Simulation summary

ZnPtNbY [Pm, No. 6] by GGA-PBE → heat of formation -0.37 eV per atom
Pb2O3 [P2_1/c, No. 14], +3.6% uniaxial strain along [100] by GGA-PBEsol → calculated band gap 1.09 eV
ordered Ba1.5Sr0.5ZrPbO6 [I4mm, No. 107] by SevenNet-0 (machine-learned potential) → cell volume per atom 15.7 Å³/atom
ordered SrHf0.5Zr0.5O3 [I4/m, No. 87] by HSE06@PBE → calculated lowest direct bandgap 5.705 eV
hexagonal GeSb2Te4 by DFT-LDA (remark: without LO-TO splitting) → maximum zone-center phonon frequency (no LO-TO splitting) 170 cm⁻¹ [measured: GeSb2Te4 (alloy, R-3m): highest zone-centre phonon = 172.5 cm⁻¹ (film, Raman scattering at 633 nm)]
Sc3In2AlN6 [P3m1], +1.5% biaxial strain in the (0001) plane by GGA-PBEsol → lattice strain Δd/d_0 of the (0001) planes -0.710 %
Cu3Ni2 [C2/m, No. 12], -2% uniaxial strain along [100] by r²SCAN (remark: doubtful: the average over energy may be far from the value at the Fermi level itself, and can even change the other way) → DOS within ~0.2 eV of E_F 0.735 states/eV per atom
half-Heusler AlLiGe by r²SCAN → cell volume per atom 17.9 Å³/atom [measured: volume = 17.81 Å³/atom (293 K, diffraction)]
Nb2CN [R-3m, No. 166], -0.75% biaxial strain in the (0001) plane by GGA-PBEsol → lattice strain Δd/d_0 of the (0001) planes 0.688 %
VS2 [P-3m1], +3.6% biaxial strain in the (0001) plane by PBE+D3(BJ) → lattice strain Δd/d_0 of the (0001) planes -2.242 %
SnGaIn10 [C2, No. 5] by GGA-PBEsol (remark: doubtful: it includes the strain energy of another functional's geometry) → heat of formation 0.04 eV per atom
ordered In0.5Al0.5P [P-4m2, No. 115], -0.5% uniaxial strain along [110] by GFN1-xTB (tight binding) → cell volume per atom 23.7 Å³/atom
SnGePb3 [Cm] by r²SCAN → cell volume per atom 36.6 Å³/atom
ordered Mg0.5Zn0.5O [Pmn2_1, No. 31], +3% uniaxial strain along [010], other dimensions held by mBJ (remark: doubtful) → harmonic mean of the directional hole effective masses 1.341 m_0
Ta2O5 [Pbam] by MACE-MPA-0+D3(BJ) (machine-learned potential) (remark: doubtful: it relaxed to a cell whose proportions differ from the given one's by over 8%) → total energy with respect to the I4/mmm structure -65.61 meV/atom
FeCrLa2O6 [Fm-3m, No. 225] by PET-OMat-S (machine-learned potential) (remark: not the ground state) → K_0 50 GPa
In2Sc4YN7 [R3m, No. 160] by PET-OMAD-S (machine-learned potential) → K_0 186 GPa
Nb3CN2 [Immm, No. 71] by GGA-PBE → cell parameter a 3.131 Å, lattice constant b 4.426 Å, cell parameter along the c axis 9.519 Å, ρ 8.026 g/cm³, mean nearest-neighbor separation 2.189 Å
A15 IrMo3, -0.75% biaxial strain in the (110) plane by GGA-PBEsol → DOS within ~0.2 eV of E_F 1.165 states/eV per atom, E(ε) − E(0) 2.498 meV/atom, average in-plane normal stress (+ tensile, − compressive) -3.410 GPa
Cu5AgEu [Pnma, No. 62] by PBE+U → cell volume per atom 16.2 Å³/atom
SnCdLi2S4 [Pmn2_1, No. 31], +3.6% biaxial strain in the (001) plane, other dimensions held by r²SCAN → lowest zone-centre optic mode frequency (negative when imaginary) 46.38 cm⁻¹, mean clamped-ion dielectric constant 4.467, n_avg (long-wavelength limit, mean over directions) 2.114
cubic Na3SbSe4 [I-43m], +1% biaxial strain in the (001) plane by DFT-LDA → calculated lowest direct bandgap 0.784 eV
TaP [P-6m2, No. 187] by GGA-PBEsol → heat of formation -1.02 eV per atom
Ni3Pd3GeSi2 [P-6, No. 174], +1.5% biaxial strain in the (0001) plane, other dimensions held by GGA-PBE → DOS within ~0.2 eV of E_F 0.277 states/eV per atom, E(ε) − E(0) 6.109 meV/atom, average in-plane normal stress (+ tensile, − compressive) 5.126 GPa
Ba2OTe [P3m1] by HSE06@PBE → calculated lowest direct bandgap 1.962 eV [measured: Ba2OTe (P4/nmm): optical gap = 3.0 eV (approximate value)]
AlBiSc2O6 [R3, No. 146] by HSE → calculated lowest direct bandgap 3.693 eV
MgZn4S5 [R3m], on the lattice of CdZn4S5 by GGA-PBEsol → calculated lowest direct bandgap 2.085 eV
ordered VPtS0.5Se3.5 [P3m1, No. 156] by PBE+D3(BJ) → DOS within ~0.4 eV of E_F 0.507 states/eV per atom, spin polarization near the Fermi level 68.90 %, largest atomic spin magnetic moment 1.388 μB
W2S3Te [Pmn21] by rev-vdW-DF2 → calculated band gap 0.37 eV
zinc-blende AlN, +0.75% uniaxial strain along [111] by GGA-PBE → lowest zone-centre optic mode frequency (negative when imaginary) 633.6 cm⁻¹, mean clamped-ion dielectric constant 4.596, n_avg (long-wavelength limit, mean over directions) 2.144, birefringence (n_e − n_o) 0.007 [measured: unstrained AlN (P63mc): refractive index = 2.15 (infrared); unstrained AlN (zinc blende, F-43m): electronic permittivity = 4.2]
Ta3WO8 [Cmmm, No. 65], +3% biaxial strain in the (001) plane by r²SCAN → calculated band gap 0.00 eV
FeNaAs [P4/nmm, No. 129] by r²SCAN (remark: doubtful) → DOS within ~0.2 eV of E_F 0.462 states/eV per atom